Calculated properties

Crystal  Symmetry  System  experiment  Theory  Remark  Result
cubic barium dichloride(111) slab  Fm$\bar{3}$m, No. 225  thickness t = 12.8 Å  -  r2SCAN meta-GGA  -  ionization potential 7.44 eV
FeNi(100) slab  C2, No. 5  thickness t = 6.0 Å  -  DFT (PBEsol)  -  γ$_{surf}$ 2.39 J m-2
molybdenum(IV) oxide (MoO$_2$)  Fd$\bar{3}$m, No. 227  (001)-oriented surface, thickness t = 4.1 Å  -  DFT (PBEsol)  -  density of states N(E) averaged over approximately E$_F$ ± 0.2 eV 0.319 states/eV per atom
In3AlP2As2  Cm  (010) surface, 8.3 Å film  -  PET-OMAD-S (machine-learned potential)  -  γ$_{surf}$ 0.64 J m-2
Pt$_2$GeSi(001) slab  P2$_1$/c, No. 14  thickness t = 11.0 Å  -  DFT (PBEsol)  -  E$_{vac}$ − E$_F$ 4.93 eV
3R-ZrCl2  R3m  sheet, 1 layer  -  DFT-LDA  doubtful: it includes the strain energy of another functional's geometry  E$_{form}$ -2.04 eV/atom
Zn$_4$Sr$_3$Sb$_4$  C2/m, No. 12  neutral vacant Sr site (17-fold site), 33-atom supercell, elemental reference states  -  r2SCAN meta-GGA  doubtful: it includes the strain energy of another functional's geometry  energy of formation 1.60 eV
Zn6TeS2Se3  C2  -  -  Stillinger-Weber (force field)  -  atomic volume 22.8 Å³ per atom
alpha-argentic fluoride  -  -  volume 13.59 Å³/atom (diffraction)  PBE+D3(BJ)  -  atomic volume 14.3 Å³ per atom
AlGaNP(11$\bar{2}$0) slab  P3m1, No. 156  thickness t = 5.3 Å  -  PBE+D4  -  ionization potential 5.48 eV
WMo2  Fmmm  (001) surface, 6.7 Å film  -  DFT (PBEsol)  -  γ$_{surf}$ 3.24 J m-2
GaAl6P5As2  R3m  neutral As-on-P antisite (site 1 of 5), 42-atom cell  -  HSE06 hybrid DFT  -  theoretical widest gap in the density of states around E$_F$ 1.987 eV; theoretical energy separation between the highest filled and lowest empty states 1.987 eV